Calculated properties

According to MACE-MPA-0 (machine-learned potential), AuZn4 in I4/mmm, no. 139 has a volume per atom of 16 Å³/atom.
At the DFT-PBEsol level, BaSrO4 in Cmmm, no. 65 (-1% biaxial strain in the (100) plane) shows a volume per atom of 15 Å³/atom.
According to DFT-PBEsol, SrCaZrPbO6 in R3, no. 146 has a volume per atom of 14 Å³/atom.
According to PET-OMat-S (machine-learned potential), Ba2Ni3 in P-3m1 has a volume per atom of 28 Å³/atom.
At the DFT-r2SCAN level, Na2AgAuTe2 in P-6m2, no. 187 shows a volume per atom of 27 Å³/atom.
In experiments on unstrained ScS (Fm-3m), the volume is 17.23 Å³/atom (diffraction). According to rev-vdW-DF2, B1 scandium monosulfide (-2.25% uniaxial strain along [001]) has a volume per atom of 17 Å³/atom.
According to BEEF-vdW, LaIn2BiTe4 in P2/m, no. 10 (+1.2% biaxial strain in the (001) plane) has a volume per atom of 38 Å³/atom.
According to DFT-r2SCAN, Ti6TaAlC4 in P-6m2, no. 187 has a volume per atom of 13 Å³/atom.